1. ordered Hf0.75Ti0.25Se2 in P-3m1, substitutional Br impurity at the Se site (Br_Se) (site 3 of 4), 1 in 24: r²SCAN+D3(BJ) computed widest gap near the Fermi level 0.467 eV, computed gap between filled and empty levels 0.000 eV
2. silver zinc phosphate in I-4, substitutional Sn impurity at the P site (Sn_P), 1 in 5: r²SCANh computed widest gap near the Fermi level 2.322 eV, computed gap between filled and empty levels 0.286 eV, net spin moment of the cell 1 μB, largest spin moment on one atom 0.130 μB
3. gallium(III) telluride in I41md, substitutional P impurity at the Te site (P_Te) (2-fold site), 1 in 18: PBE0 computed widest gap near the Fermi level 1.397 eV, computed gap between filled and empty levels 1.397 eV, net spin moment of the cell 1 μB, largest spin moment on one atom 0.483 μB [measured: undoped Ga2Te3 (F-43m): band gap = 1.1 eV (298 K)]
4. K2BC3N3 in Fdd2, substitutional As impurity at the N site (As_N) (4-fold site), 1 in 12: PBEsol (remark: doubtful) computed widest gap near the Fermi level 1.671 eV
5. TiSrF5 in C2/c, neutral Ti-on-Sr antisite (Ti_Sr), 28-atom cell: HSE06 computed widest gap near the Fermi level 4.090 eV, computed gap between filled and empty levels 1.683 eV, net spin moment of the cell 6 μB, largest spin moment on one atom 1.693 μB
6. ordered SnGe0.5Si1.5N4 in C2/m, substitutional Sb impurity at the Si site (Sb_Si) (6-fold site), 1 in 6: r²SCAN computed widest gap near the Fermi level 1.246 eV, computed gap between filled and empty levels 0.000 eV
7. Ga6Se5S, substitutional Bi impurity at the Se site (Bi_Se) (site 4 of 5) in a sheet, 1 in 15: HSE06 computed widest gap near the Fermi level 2.310 eV, computed gap between filled and empty levels 0.000 eV
8. In2Ge2O7 in Fd-3m, Pt substituting for In, 1 in 8: AM05 (remark: doubtful) computed widest gap near the Fermi level 0.734 eV [measured: undoped In2Ge2O7 (C2/m): band gap = 4.43 eV]
9. ordered BaSe0.25Te0.75 in Pmmm, substitutional P impurity at the Te site (P_Te) (site 2 of 2), 1 in 12: HSE06 (remark: doubtful) computed widest gap near the Fermi level 1.158 eV
10. rhombohedral barium titanate in R3m, substitutional Mg impurity at the Ba site (Mg_Ba), 1 in 9: BEEF-vdW computed widest gap near the Fermi level 2.528 eV, computed gap between filled and empty levels 2.528 eV [measured: undoped BaTiO3 (perovskite, P4mm): band gap = 3.3 eV (approximate)]
11. M'-lutetium tantalate in P2/c: HSE06 computed widest gap near the Fermi level 5.678 eV, computed gap between filled and empty levels 5.678 eV
12. ordered WS0.5Se1.5 in Imm2: HSE06+D3(BJ) computed widest gap near the Fermi level 1.471 eV, computed gap between filled and empty levels 1.471 eV
13. ZrSe2Br2 in C2/m, substitutional Hf impurity at the Zr site (Hf_Zr), 1 in 10: HSE06+D3 computed widest gap near the Fermi level 2.048 eV, computed gap between filled and empty levels 2.048 eV
14. In7GaSe4S4 in P1: LDA computed widest gap near the Fermi level 0.440 eV, computed gap between filled and empty levels 0.440 eV
15. ordered Si0.5Ge0.25Sn0.25 in I212121, substitutional Ga impurity at the Si site (Ga_Si) (next to 2 Ge and 2 Si), 1 in 16: r²SCAN computed widest gap near the Fermi level 0.406 eV, computed gap between filled and empty levels 0.000 eV
16. AgBaSeF in P4/nmm, substitutional Rb impurity at the Ba site (Rb_Ba), 1 in 8: r²SCAN computed widest gap near the Fermi level 1.786 eV, computed gap between filled and empty levels 0.000 eV
17. ZnNiLa2O6 in C2/m, neutral Zn vacancy defect (v_Zn), 40-atom cell: HSE06 computed widest gap near the Fermi level 1.381 eV, computed gap between filled and empty levels 0.000 eV, net spin moment of the cell 2 μB, largest spin moment on one atom 0.263 μB
18. hafnium trisulfide in P21/m, substitutional Sn impurity at the S site (Sn_S) (site 3 of 3), 1 in 24: HSE06+D3(BJ) computed widest gap near the Fermi level 1.164 eV, computed gap between filled and empty levels 1.164 eV [measured: undoped HfS3 (monoclinic P2_1/m, P21/m): band gap = 2.45 eV (single crystal, UV-VIS absorption)]
19. ScY3O6 in R-3, substitutional Ir impurity at the Sc site (Ir_Sc) (site 1 of 2), 1 in 4: HSE06 computed widest gap near the Fermi level 4.289 eV, computed gap between filled and empty levels 4.289 eV
20. ordered Mg0.25Cd0.125Zn0.625O in P3m1, neutral Zn-on-Mg antisite (Zn_Mg) (site 1 of 2), 48-atom cell: r²SCAN computed widest gap near the Fermi level 0.665 eV, computed gap between filled and empty levels 0.665 eV
21. LiTl2GaF6 in P-3m1, neutral F vacancy, 30-atom cell: HSE06 computed widest gap near the Fermi level 3.374 eV, computed gap between filled and empty levels 1.426 eV, net spin moment of the cell 1 μB, largest spin moment on one atom 0.118 μB
22. rubidium perrhenate in I41/a, substitutional Tc impurity at the Re site (Tc_Re), 1 in 8: HSE06 computed widest gap near the Fermi level 5.431 eV, computed gap between filled and empty levels 5.431 eV
23. BiK3O4 in P-1, neutral native O interstitial (O_i), 32-atom cell: HSE06 computed widest gap near the Fermi level 2.682 eV, computed gap between filled and empty levels 2.682 eV
24. silver tricyanomethanide in Ima2, substitutional Hf impurity at the Ag site (Hf_Ag), 1 in 4: r²SCANh computed widest gap near the Fermi level 1.850 eV, computed gap between filled and empty levels 0.777 eV, net spin moment of the cell 1 μB, largest spin moment on one atom 0.319 μB